DFT results

Formula, Space group, Case, lab value, Method, Remark, "Calculated direct gap E_g,dir [eV]"
Cs3AlO3, P21/c, -, -, HSE06@PBE, -, 4.177
cristobalite-type GeO₂, P4₁2₁2, -, "GeO2 (rutile, P42/mnm): band gap = 4.68 eV", HSE06 hybrid DFT, -, 4.949
In3Ga2AlP6, Cm, "+2% uniaxial strain along [100], other dimensions held", -, PBEsol+D3(BJ), -, 0.792
CdMg4O5, I-4m2, -, -, HSEsol, -, 3.260
Cu₂CaO₂, I4₁/amd, -, -, PBE+D3(BJ), -, 1.551
cadmoselite (CdSe), -, -, band gap = 1.7 eV (hexagonal), HSE06@PBE, -, 1.372
AlInSe₃, R3̄c, P = 6 GPa, -, GGA-PBE, doubtful: the gap is so narrow that the bands may be crossed or inverted, 0.075
HgMg₂Ba₃B₃O₉F₃, R3, -, -, HSE06@PBE, -, 4.462
Zr₂HfO₆, C2, uniaxial strain ∥ [100]: -1.2%, -, PBE0@PBE, -, 6.939
chalcopyrite MgSiP₂, -, -, "band gap = 2.34 eV (chalcopyrite, UV-vis-NIR transmittance)", GGA-PBEsol, -, 1.146
Cd5Zn3Te8, Cm, -, -, HSE06@PBE, -, 1.379
GaB5N4P2, Amm2, -, -, HSE06@PBE, -, 1.524
2H-AlP, -, -, AlP (F-43m): smallest direct gap = 3.56 eV (300 K), GW (G0W0@PBE), -, 3.295
PtRb₂C₂, P3̄m1, in the K₂PtC₂ lattice, -, HSE06@PBE, -, 2.018
Sn₂Ge₂SSe₃, Pm, (001)-plane biaxial strain: +3%, -, HSE06@PBE, -, 1.637
SnHfPb₂O₆, Pmm2, -, -, optB88-vdW, -, 2.243
Sr₂KAsCl₂, P6̄m2, -, -, GGA-PBEsol, -, 0.549
Zn₅CdS₅Se, P3m1, (112̄0)-plane biaxial strain: -1%, -, HSE06@PBE, -, 2.228
BSb, -, sheet, -, HSE06@PBE, -, 0.609
VZnLiS₄, I4̄, P = 0.5 GPa, -, GGA-PBE, -, 1.146
Ga₂ScYN₄, I4̄, -, -, WC, -, 2.613
In₃P₂As, P3m1, "under biaxial strain of +1.5% in the (0001) plane, other dimensions fixed", -, GW (G0W0@PBE), -, 0.704
K5CuSb2, R-3m, -, -, DFT-LDA, -, 1.137
Al₅P₃N₂, R3m, -, -, HSE06 hybrid DFT, -, 0.664
PbTeO₃, P2₁/m, -, -, r2SCAN+rVV10, -, 2.609
HfNBr, R3̄m, in the HfNCl lattice, -, DFT-LDA, -, 2.372
tellurantimony (Sb₂Te₃), -, -, -, DFT-LDA, doubtful: the gap is so narrow that the bands may be crossed or inverted, 0.059
1T-HfSe₂, P3̄m1, (0001)-plane biaxial strain: +1%, "unstrained HfSe2 (1T, P-3m1): smallest direct gap = 2.02 eV (reflectivity)", DFT-LDA, doubtful: the gap is so narrow that the bands may be crossed or inverted, 1.103
ordered Ge₀.₅Si₀.₅O₂, Cmmm, in the SnSiO₄ lattice, -, GGA-PBE, -, 0.894
Mg4TeSe3, R3m, -3% biaxial strain in the (0001) plane, -, HSE06 hybrid DFT, -, 2.191
W4SeTe7, P3m1, -1% biaxial strain in the (0001) plane, -, HSE06@PBE, -, 1.311
alpha-NaFeO2-type InNaO₂, R3̄m, in the CuInO₂ lattice, unstrained InNaO2 (R-3m): band gap = 3.9 eV (powder), GW (G0W0@PBE), -, 2.394